{"formula": "Pb3Se2Te", "sg": "P-3m1", "xc": "MACE-MPA-0 (machine-learned potential)", "remark": "without LO-TO splitting", "highest optical phonon frequency at Γ [cm-1]": 167}
{"formula": "tetragonal perovskite barium titanate", "experimental value": "highest zone-centre phonon 515 cm⁻¹ (single crystal, Raman)", "xc": "rigid-ion Morse (force field)", "remark": "doubtful; without LO-TO splitting", "highest optical phonon frequency at Γ [cm-1]": 644}
{"formula": "indium gallium arsenide InGa5As6", "sg": "R3", "xc": "SevenNet-0 (machine-learned potential)", "remark": "without LO-TO splitting", "highest optical phonon frequency at Γ [cm-1]": 217}
{"formula": "Pb2OSe", "sg": "P-4m2", "case": "at the lattice parameters of Pb2OS", "xc": "LDA", "remark": "without LO-TO splitting", "highest optical phonon frequency at Γ [cm-1]": 187}
{"formula": "NaNO2", "sg": "Imm2", "case": "+2% uniaxial strain along [010]", "experimental value": "unstrained NaNO2 (ferroelectric, Imm2): highest zone-centre phonon 1320 cm⁻¹ (298 K, nu1 internal mode, A1; only TO frequencies listed)", "xc": "PBE", "remark": "without LO-TO splitting", "highest optical phonon frequency at Γ [cm-1]": 1314}
{"formula": "CoCu2Ti", "sg": "P4mm", "xc": "PET-OMat-S (machine-learned potential)", "remark": "without LO-TO splitting", "highest optical phonon frequency at Γ [cm-1]": 270}
{"formula": "Ag-Al compound AgAl", "sg": "P-6m2", "case": "biaxially strained by +0.8% in the (0001) plane", "xc": "PBEsol", "remark": "without LO-TO splitting", "highest optical phonon frequency at Γ [cm-1]": 262}
{"formula": "ZrSe2", "sg": "P-3m1", "case": "-3% uniaxial strain along [11-20]", "xc": "PBE+D3(BJ)", "remark": "without LO-TO splitting", "highest optical phonon frequency at Γ [cm-1]": 255}
{"formula": "Ga3As2Bi", "sg": "I-4m2", "xc": "LDA", "remark": "without LO-TO splitting", "highest optical phonon frequency at Γ [cm-1]": 247}
{"formula": "indium yttrium aluminum nitride InYAl2N4", "sg": "Pm", "xc": "PET-OMat-S (machine-learned potential)", "remark": "without LO-TO splitting", "highest optical phonon frequency at Γ [cm-1]": 738}
{"formula": "2H-germanium", "experimental value": "highest zone-centre phonon 299 cm⁻¹ (4-layer polytype, powder, Raman)", "xc": "PET-OMat-S (machine-learned potential)", "remark": "without LO-TO splitting", "highest optical phonon frequency at Γ [cm-1]": 277}
{"formula": "calcium zinc oxide Ca5Zn2O7", "sg": "C2/m", "xc": "rigid-ion Morse (force field)", "remark": "without LO-TO splitting", "highest optical phonon frequency at Γ [cm-1]": 611}
{"formula": "zinc-blende gallium antimonide", "case": "uniaxial strain ε = +3% along [111]", "experimental value": "unstrained GaSb (zinc blende, F-43m): highest zone-centre phonon 225.6 cm⁻¹ (Raman scattering)", "xc": "rev-vdW-DF2", "remark": "without LO-TO splitting", "highest optical phonon frequency at Γ [cm-1]": 200}
{"formula": "cadmium zinc oxide CdZnO2", "sg": "Pmc21", "xc": "PBE+D3(BJ)", "remark": "without LO-TO splitting", "highest optical phonon frequency at Γ [cm-1]": 542}
{"formula": "Tl3ClBr2", "sg": "P-6m2", "xc": "PET-MAD-S 1.6 (machine-learned potential)", "remark": "without LO-TO splitting", "highest optical phonon frequency at Γ [cm-1]": 140}
{"formula": "aluminum indium nitride AlInN2", "sg": "R-3m", "case": "uniaxial strain ε = +0.75% along [0001]", "xc": "LDA", "remark": "without LO-TO splitting", "highest optical phonon frequency at Γ [cm-1]": 617}